DFT results

PBE0 predicts that Sc3AlN4 (Pm-3m) (at 10 GPa) has a calculated band gap of 2.04 eV. HSE06 hybrid DFT gives BaNb2O6 (C2/m) (on the lattice of SrNb2O6) a calculated band gap of 4.89 eV. In the lab, unstrained BaNb2O6 (C2221) shows a band gap of 3.77 eV (powder, diffuse reflectance).